Within HSE06, strontium titanium tin oxide (Sr<sub>2</sub>TiSnO<sub>6</sub>) (space group No. 25) is found to have a computed bandgap energy of 3.86 eV.
Within PBE+U, K<sub>2</sub>V<sub>2</sub>Sb<sub>2</sub>O<sub>7</sub> (space group No. 164) is found to have a largest atomic spin magnetic moment of 1.830 μ_B.
Within PBE+D3(BJ), B<sub>3</sub>Al<sub>2</sub>Sb<sub>5</sub> (space group No. 5) is found to have a hole effective mass m<sub>h</sub>* harmonically averaged over directions of 0.189 m₀.
As measured, CrB2 (P6/mmm) has a band gap of 0 eV (a metal, no gap). Within r2SCAN, AlB2-type CrB<sub>2</sub> is found to have a computed bandgap energy of 0.00 eV.
Within LDA, ordered Ge<sub>0.75</sub>Si<sub>0.25</sub> (space group No. 187) (+3% uniaxial strain along [0001]) is found to have a softest optical mode frequency at q = 0 (negative if unstable) of 53.26 cm^-1.
strontium lead tin oxide (Sr<sub>2</sub>PbSnO<sub>6</sub>) (space group No. 123) was studied in MACE-MPA-0 (machine-learned potential), where its softest optical mode frequency at q = 0 (negative if unstable) equals -179.7 cm^-1.
Li<sub>3</sub>SbTe<sub>3</sub>S (space group No. 160) was studied in PBE, where its stiffness matrix element C13 equals 4.39 GPa, its stiffness matrix element C33 equals 10.11 GPa and its stiffness matrix element C44 equals 5.29 GPa.
Experimentally, CuI (P63mc) has a volume of 28.51 Å³/atom (diffraction). Within PBEsol, wurtzite CuI is found to have an average volume per atom of 26.1 Å^3/atom.
Within PET-OMAD-S+D3(BJ) (machine-learned potential), In3GaSe4 (space group P3m1) is found to have a formation energy from the elements of -0.43 eV per atom.
Measurements on unstrained NaNO3 (nitratine, R-3c) find a refractive index of 1.5 (at 589 nm, mean refractive index). Measurements on unstrained NaNO3 (soda-niter, R-3c) find a size of the birefringence of 0.251 (single crystal, at 589 nm). Within PBEsol, calcite-type NaNO<sub>3</sub> (+2.4% biaxial strain in the (0001) plane, other dimensions held) is found to have a softest optical mode frequency at q = 0 (negative if unstable) of 72.67 cm^-1, an average ε<sub>∞</sub> of 2.235, a mean long-wavelength refractive index of 1.495 and a birefringence Δn (n<sub>e</sub> − n<sub>o</sub>) of -0.226.
SnSiO4 (space group P21) was studied in PBEsol+D3(BJ) (remark: doubtful), where its hole effective mass m<sub>h</sub>* harmonically averaged over directions equals 5.194 m₀.
Measurements on Sr2CoTeO6 (P21/c) find a highest zone-centre phonon of 753 cm⁻¹ (powder, 295 K, unpolarised Raman scattering). Sr2CoTeO6 (space group I4/m) was studied in MACE-MPA-0 (machine-learned potential) (remark: without LO-TO splitting), where its highest Γ-point phonon frequency equals 685 cm^-1.
indium aluminum selenide (InAlSe<sub>3</sub>) (space group No. 194) (at 6 GPa) was studied in GW (G0W0 from PBE) (remark: doubtful: the step to a band edge, which was taken from another method's bands, may not hold here), where its computed bandgap energy equals 0.75 eV.
NiSi2 (space group Fm-3m) (+1% uniaxial strain along [111]) was studied in PET-OMAD-S (machine-learned potential) (remark: without LO-TO splitting), where its highest Γ-point phonon frequency equals 318 cm^-1.
Within BLYP+D3(BJ), B<sub>2</sub>NP (space group No. 187) (at 1 GPa) is found to have a hole effective mass m<sub>h</sub>* harmonically averaged over directions of 0.125 m₀.
Ru<sub>2</sub>B<sub>3</sub>C (space group No. 31) was studied in PW91, where its electronic density of states near the Fermi level (within about 0.4 eV) equals 0.467 states/eV per atom.
Within LDA, zirconium titanium vanadium nitride (ZrTi<sub>3</sub>V<sub>2</sub>N<sub>6</sub>) (space group No. 25) is found to have a formation energy from the elements of -2.10 eV per atom.
Within PBE, tungsten chromium nitride (WCrN) (space group No. 129) (-1% uniaxial strain along [110]) is found to have an average volume per atom of 10.7 Å^3/atom.
Within revPBE, a two-dimensional crystal of HfZrS<sub>2</sub>Se<sub>2</sub> is found to have an electron affinity of 5.15 eV.
Within PBEsol, B1 ScN (-3% biaxial strain in the (001) plane, other dimensions held) is found to have an electronic density of states near the Fermi level (within about 0.2 eV) of 0.037 states/eV per atom, an energy difference ΔE with respect to the unstrained lattice of 38.17 meV atom⁻¹ and a half-trace of the in-plane stress tensor (compression negative) of -19.48 GPa.
Sn<sub>2</sub>Ge<sub>2</sub>SeTe<sub>3</sub> (space group No. 6) was studied in rSCAN, where its computed bandgap energy equals 0.29 eV.
scandium gallium indium nitride (ScGa<sub>2</sub>In<sub>3</sub>N<sub>6</sub>) (space group No. 12) (+3% uniaxial strain along [001]) was studied in MACE-MPA-0 (machine-learned potential), where its average volume per atom equals 11.8 Å^3/atom.
Within r2SCAN, LuCoTeSe (space group No. 156) is found to have an electronic density of states near the Fermi level (within about 0.2 eV) of 0.686 states/eV per atom and an average Fermi velocity of 3.283 10⁵ m/s.
the Mn-Co-Pd-Pt compound MnCoPd<sub>3</sub>Pt<sub>3</sub> (space group No. 115) (on the lattice of MnCoPd3Ni3) was studied in PBEsol, where its net magnetization equals 0.84 μB per atom.
Within PBE, Ge<sub>2</sub>V<sub>3</sub>C<sub>3</sub>Sn<sub>2</sub> (space group No. 156) is found to have a net magnetization of 0.44 μB per atom.
When Tl2TeI6 (P21/c) is measured, the optical gap is 1.47 eV (optical). Tl<sub>2</sub>TeI<sub>6</sub> (space group No. 225) was studied in HSE06@PBE, where its computed bandgap energy equals 1.77 eV.
Within LDA, AuN2 (space group Fmmm) (lattice parameters set to AuO2 values) (remark: doubtful: it relaxed to a cell whose proportions differ from the given one's by over 8%) is found to have an electronic density of states near the Fermi level (within about 0.2 eV) of 0.723 states/eV per atom and an average Fermi velocity of 3.550 10⁵ m/s.
Within PBE, the Ag-In compound AgIn (space group No. 123) (+1.2% biaxial strain in the (001) plane) is found to have an electronic density of states near the Fermi level (within about 0.2 eV) of 0.364 states/eV per atom, an average Fermi velocity of 11.76 10⁵ m/s, an energy difference ΔE with respect to the unstrained lattice of 1.662 meV atom⁻¹ and a half-trace of the in-plane stress tensor (compression negative) of 0.754 GPa.
Experiment gives unstrained CuInS2 (I-42d) a volume of 21.22 Å³/atom (diffraction). chalcopyrite CuInS<sub>2</sub> (space group No. 122) (-1% biaxial strain in the (001) plane) was studied in PET-MAD-S 1.6 (machine-learned potential), where its average volume per atom equals 21.1 Å^3/atom.
hafnium tin oxide (HfSn<sub>3</sub>O<sub>8</sub>) (space group No. 12) (on the lattice of HfTi3O8) was studied in SevenNet-l3i5 (machine-learned potential) (remark: without LO-TO splitting), where its highest Γ-point phonon frequency equals 861 cm^-1.
GeBiSb<sub>3</sub>Te<sub>7</sub> (space group No. 156) was studied in PET-OMAD-S (machine-learned potential) (remark: doubtful: it includes the strain energy of another functional's geometry), where its formation energy from the elements equals -0.14 eV per atom.
ordered ZnS<sub>0.75</sub>Se<sub>0.25</sub> (space group No. 156) was studied in r2SCAN, where its average volume per atom equals 20.4 Å^3/atom.